Simulation summary

- AuRb (space group No. 221): DFT (r2SCAN) volume 34.5 Å³/atom [lab value: volume = 34.64 Å³/atom (diffraction)]
- Ni6Sn2BiSb (space group Pmm2): MACE-MPA-0 (machine-learned potential) bulk modulus 114 GPa
- HfPtSe6V (space group No. 156), +1% biaxial strain in the (11-20) plane: PBE+D3(BJ) strain normal to the (11-20) plane -0.526 %
- Li4YTaO6 (space group C2), +2.4% uniaxial strain along [100]: PBE0@PBE calculated band gap 6.60 eV
- CAsH6F, nanosheet: DFT-PBE calculated band gap 4.14 eV
- hexagonal GeO2: SCAN calculated smallest direct gap 3.833 eV [lab value: band gap = 6.6 eV (hexagonal, quartz type)]
- SeTe (space group No. 5): DFT-PBEsol formation energy -0.02 eV/atom
- CaO4Ti2 (space group No. 63): PET-OMat-S (machine-learned potential) volume 10.9 Å³/atom [lab value: volume = 10.87 Å³/atom (diffraction)]
- Cu2Si4TaY (space group No. 99), +1.6% biaxial strain in the (110) plane: DFT-PBEsol strain normal to the (110) plane -0.858 %
- BiCaFeO6Sr (space group No. 216), at 4 GPa: hybrid DFT (HSE06) largest spin moment on one atom 3.181 μB
- ReS4W (space group No. 187): DFT (LDA) (remark: doubtful: it includes the strain energy of another functional's geometry) formation energy -0.72 eV/atom
- K2Mn4O9 (space group No. 84): DFT (r2SCAN) magnetic moment 0.80 μB/atom
- TaNbO4 (space group P21/c), +3% uniaxial strain along [100]: SevenNet-0 (machine-learned potential) energy relative to the unstrained cell 4.212 meV/atom, uniaxial stress, positive in tension 3.795 GPa
- Al2GaN3 (space group No. 6), +0.5% uniaxial strain along [010]: DFT-PBE volume 11.0 Å³/atom
- MnZn (space group No. 221), on the lattice of AgZn: DFT-PBE magnetic moment 1.80 μB/atom
- Mo3WS8, sheet, +0.8% biaxial strain in its plane: DFT (LDA) electron affinity 4.39 eV